compound; symmetry; case; observed; theory; remark; calculated band gap Eg [eV]
Mg₂AsCl; P3m1; -1.2% biaxial strain in the (0001) plane; -; HSE06@PBE; -; 1.91
LaCr₂B₆; Immm; on the lattice of ThCr2B6; -; DFT (LDA); -; 0.00
BiSbTe₃; P2/m; +2% uniaxial strain along [010]; -; HSEsol; -; 0.35
BaAl₂Si₂; Pnma; -1.5% biaxial strain in the (001) plane; -; DFT-PBE; -; 0.00
Zr; Fm-3m; -; Zr (hexagonal, P63/mmc): band gap 0 eV (a metal, no gap); AM05; -; 0.00
Ba₃ZrHf₂O₉; P4/mmm; -; -; rev-vdW-DF2; -; 3.39
Co₂NiSi₆; P3̄m1; at 2 GPa; -; optB88-vdW; -; 0.00
W₂Mo₂Ru₃Rh; Pm; -3.6% uniaxial strain along [100], other dimensions held; -; DFT (r2SCAN); -; 0.00
monoclinic Ba₂BiTaO₆; -; -; Ba2BiTaO6 (R-3): band gap 3.2 eV (film, 40 nm, optical absorption); HSE06@PBE; -; 3.70
ordered Ge₀.₅Si₀.₅O₂; P2; -; -; DFT-PBEsol; -; 4.26
ordered In₂S₁.₅Se₁.₅; P2/m; -3% biaxial strain in the (001) plane; -; HSE06+D3(BJ)-ATM; -; 0.73
ScInO₂Se; P2/m; at 20 GPa; -; DFT (LDA); -; 0.00
ordered MgS₀.₅Se₀.₅; P4/mmm; +1.5% uniaxial strain along [110], other dimensions held; -; WC; -; 2.11
InTe; C2/m; -; InTe (tetragonal TlSe-type, I4/mcm): band gap 0.4 eV (77 K, scanning tunnelling spectroscopy); PBE+D3(BJ); doubtful: the gap is so narrow that the bands may be crossed or inverted; 0.09
CdCl2; Pnnm; -; CdCl2 (R-3m): band gap 6.4 eV (single crystal, near-normal-incidence reflectance); HSE06@PBE; -; 4.02
Na₂HPO₄; P2₁; +0.5% uniaxial strain along [010]; -; DFT (LDA); -; 4.83